First-principles data

According to GFN1-xTB (tight binding), Al3GaAs4 [P-43m] ((111) plane strained biaxially by +3%) has a volume of 23.1 Å³ per atom.
At the DFT (PBE) level, SrNbAsO6 [P312] shows an enthalpy of formation of -2.29 eV atom⁻¹.
According to DFT (PBE), AgSr2CBr [P4/mmm] has an enthalpy of formation of -0.41 eV atom⁻¹.
According to DFT (PBEsol), HfZr2N3 [C2/c] has a volume of 11.6 Å³ per atom.
At the PBE+D3(BJ) level, WS2 [P63/mmc] (at 3 GPa) shows a volume of 16.6 Å³ per atom. As measured, WS2 (P63/mmc) at ambient pressure has a volume of 17.68 Å³/atom (diffraction).
At the DFT (PBEsol) level, HgZnTe2 [R3m] ((11-20) plane strained biaxially by +2%) shows a volume of 32.0 Å³ per atom.
At the rSCAN level, HfSnTe4 [P2/m] shows a D(E) averaged from about 0.2 eV below to about 0.2 eV above EF of 0.367 states/eV per atom.
According to MACE-MPA-0 (machine-learned potential), AlN has a B0 of 176 GPa. Measurements on it find a bulk modulus of 210 GPa (wurtzite, derived from measured elastic constants).